DFT results

Formula; Space group; Theory; Result; observed
BaNd₂ZnO₅ (barium neodymium zinc oxide); #140; r2SCANh; volume 14.6 A^3/atom; volume 14.72 Å³/atom (diffraction)
Ca₄GdO(BO₃)₃; #8; DFT-PBE; "unit cell dimension a 8.141 angstrom; unit-cell edge length b 16.159 angstrom; lattice parameter c 3.580 angstrom; interaxial angle β 101.30 °"; a = 8.105, b = 16.032, c = 3.56 Å (295 K, powder XRD, on the paper's own axes)
Ba3Ho2P4S16; Pbcn; DFT (r2SCAN); volume 25.2 A^3/atom; volume 24.58 Å³/atom (293 K, diffraction)
NdAlO3; R-3c; revPBE+D3; volume 10.7 A^3/atom; volume 10.69 Å³/atom (diffraction)